Q: What does GGA-PBEsol give for a neutral In monovacancy (V_In) (site 2 of 5) in In₅AlN₆ (#156) (36-atom simulation cell)?
A: The mean outward relaxation of the nearest neighbours around the defect is 0.186 Å and the maximum displacement of a host atom from its unrelaxed position is 0.259 Å.

Q: What does GGA-PBEsol give for SnGe₂SeTe₂ (#8)?
A: The lowest Γ-point phonon frequency excluding acoustic modes (imaginary reported as negative) is 45.64 cm-1.

Task: estimate the HSE03 result for Si₂GeO₆ (#21) (remark: doubtful: it includes the strain energy of another functional's geometry).
Answer: energy of mixing ΔE_mix (reference states: SiO₂ and GeO₂, both in space group P6222) 3.428 meV per atom

Q: What does GFN1-xTB (tight binding) give for GaAlP₂ (#156)?
A: The cell volume per atom is 21.9 Å^3/atom.

Task: estimate the RPBE+D3 result for a sheet of MgCdCl₂Br₂ (#8) (2 monolayers) (remark: doubtful).
Answer: electron affinity 3.51 eV

Task: estimate the GGA-PBEsol result for a neutral Si monovacancy (V_Si) in Li₂Si (#166) (supercell of 24 atoms, under silicon-rich conditions).
Answer: formation enthalpy 1.14 eV

Q: What does r2SCAN meta-GGA give for a neutral native Cd interstitial (Cdᵢ) in Cd₂GeSiO₆ (#146) (40-atom simulation cell)?
A: The theoretical largest gap near EF is 2.107 eV and the theoretical HOMO-LUMO gap is 0.073 eV.

Task: estimate the r2SCAN meta-GGA result for a neutral native Si interstitial (Siᵢ) in SnSi₅C₆ (#156) (48-atom simulation cell).
Answer: maximum displacement of a host atom from its unrelaxed position 1.044 Å

Q: What does HSE06@PBE give for a (100)-oriented CdHgS₂ surface (#31) (6.2-Å-thick slab)?
A: The electron affinity is 4.02 eV.

Measurements on Ta2O5 (Amm2) find a band gap of 4.0 eV (powder, diffuse reflectance).
Task: estimate the HSEsol result for B-Ta2O5 (C2/c).
Answer: theoretical minimum vertical band gap 4.776 eV

Measurements on SnSe2 (P-3m1) find an electron affinity of 5.18 eV (n-type).
Task: estimate the HSE06@PBE result for a sheet of 1T-tin diselenide (#164) (4 monolayers).
Answer: electron affinity 5.15 eV

Task: estimate the DFT-LDA result for neutral antisite Cd on the Te sublattice (Cd_Te) in PbCdTe₂ (#166) (28-atom simulation cell).
Answer: DOS within ~0.4 eV of EF 0.253 states/eV per atom

Q: What does GGA-PBEsol give for a neutral Si monovacancy (V_Si) (site 1 of 2) in PtPdSi₂ (#11) (32-atom simulation cell, with respect to the elemental phases)?
A: The formation enthalpy is 1.09 eV.

Task: estimate the GGA-PBE result for a (100)-oriented TaNbCTe surface (#44) (8.0-Å-thick slab).
Answer: mean nearest-neighbor separation 2.313 Å, slab thickness between the outermost nuclei 7.680 Å and minimum nearest-neighbour distance 1.982 Å

Q: What does r2SCAN meta-GGA give for the (100) facet of Nb₂C (diniobium carbide) (#62) (21.7-Å-thick slab)?
A: The surface energy γ is 3.28 J m⁻².

Experimentally, AlCu (C2/m) has a volume of 14.03 Å³/atom (diffraction).
Task: estimate the GGA-PBE result for eta2-AlCu.
Answer: cell volume per atom 14.1 Å^3/atom

Q: What does GGA-PBE give for a (100)-oriented W₂FeB₂ surface (#71) (9.5-Å-thick slab) (remark: doubtful)?
A: The theoretical VBM–CBM gap is 0.00 eV.

Experiment gives GeS (orthorhombic layered, Pnma) an ionisation energy of 5.74 eV (XPS).
Task: estimate the PBE0@PBE result for a sheet of orthorhombic germanium monosulfide (2 monolayers).
Answer: IP 5.64 eV

Task: estimate the GGA-PBEsol result for a (001)-oriented orthorhombic dicobalt phosphide surface (6.5-Å-thick slab).
Answer: mean nearest-neighbor separation 2.166 Å, slab thickness between the outermost nuclei 5.030 Å and minimum nearest-neighbour distance 2.124 Å

Task: estimate the vdW-DF-cx result for the (111) surface of fluorite-type CoSi2 (Fm-3m) (6.1 Å film).
Answer: DOS within ~0.2 eV of EF 0.546 states/eV per atom

Q: What does MACE-MPA-0 (machine-learned potential) give for a neutral Ga monovacancy (V_Ga) in GaAlPSb (#160) (28-atom simulation cell, with respect to the elemental phases)?
A: The formation enthalpy is 1.23 eV.

Task: estimate the DFT-LDA result for a (112̄0)-oriented Al₂PSb surface (#160) (6.2-Å-thick slab) (remark: doubtful: it includes the strain energy of another functional's geometry).
Answer: surface energy γ 0.82 J m⁻²

Task: estimate the r2SCAN+rVV10 result for TlSe-type thallium indium ditelluride.
Answer: theoretical minimum vertical band gap 1.056 eV

Task: estimate the PBE+D3(BJ) result for a neutral S monovacancy (V_S) (site 4 of 5) in Mo₄S₅Se₃ (#156) (36-atom simulation cell).
Answer: mean outward relaxation of the nearest neighbours around the defect 0.001 Å and maximum displacement of a host atom from its unrelaxed position 0.078 Å